Formula, Space group, Case, Theory, Remark, Atomic volume [A^3/atom], measured
TiCrSb, P6̄2m, -, PET-OMat-S (machine-learned potential), -, 17.6, -
magnesium aluminium oxide spinel, Fd3̄m, 1.5 GPa, PET-MAD-S 1.6 (machine-learned potential), -, 9.3, MgAl2O4 (Fd-3m) at ambient pressure: volume = 9.87 Å³/atom (diffraction)
LuNbO4, P-4m2, -, MACE-MPA-0 (machine-learned potential), -, 11.3, -
PNbS₄, I4̄, ε_biax = -1% in the (001) plane, DFT-r2SCAN, -, 25.6, -
GeSiC₂, P3m1, -, MACE-MPA-0 (machine-learned potential), -, 11.5, -
lanthanum orthotantalate, P2/c, -, MACE-MPA-0+D3(BJ) (machine-learned potential), -, 13.8, LaTaO4 (Cmc21): volume = 13.61 Å³/atom (diffraction)
AgCu₂Al, F4̄3m, 1.5 GPa, DFT-PBE, -, 13.9, -
AuPd₂, P3̄m1, -, DFT-PBEsol, -, 15.4, -
W₂V₂Ge₃Si₅, Pm, -, DFT-r2SCAN, -, 13.7, -
wurtzite gallium monoarsenide, P6₃mc, ε_biax = +2% in the (101̄0) plane, DFT-PBEsol, -, 23.3, unstrained GaAs (F-43m): volume = 22.59 Å³/atom (diffraction)
Cd₅ZnO₆, P3̄m1, -, DFT-PBEsol, -, 12.5, -
In₂AlP₃, P3m1, -, DFT-PBE, -, 24.4, -
Ta₃VO₁₀, Pm, 5 GPa, DFT-PBEsol, -, 13.0, -
LiSb3O8, P21/c, at 9 GPa, PET-OMat-S (machine-learned potential), -, 11.1, LiSb3O8 (P21/c) at ambient pressure: volume = 11.20 Å³/atom (diffraction)
Sn₃P₄, I4̄3d, 20 GPa, DFT-PBEsol, -, 16.6, -
CuNbO₃, R3̄c, -, DFT-r2SCAN, -, 11.0, CuNbO3 (C2/m): volume = 13.54 Å³/atom (diffraction)
RuPdIrSi₆, P3m1, -, MACE-MPA-0 (machine-learned potential), -, 15.8, -
Eu₂AgCuP₂, P6̄m2, -, MACE-MPA-0 (machine-learned potential), -, 21.1, -
face-centered tetragonal indium metal, -, -, PET-OMAD-S (machine-learned potential), doubtful, 25.6, volume = 26.02 Å³/atom (diffraction)
CaPd₂As₂, I4/mmm, -, DFT-r2SCAN, -, 19.0, -
LiCu₅, P6/mmm, -, DFT-PBEsol, -, 13.3, -
L12 Ni₃Fe, Pm3̄m, ε_biax = -1.2% in the (001) plane, EAM (force field), -, 11.0, unstrained Ni3Fe (Pm-3m): volume = 11.14 Å³/atom (diffraction)
Cs₃YBr₆, Fm3̄m, 1.5 GPa, PET-OMAD-S+D3(BJ) (machine-learned potential), -, 39.6, -
InSbSTe₂, R3m, -, DFT-PBEsol, -, 27.1, -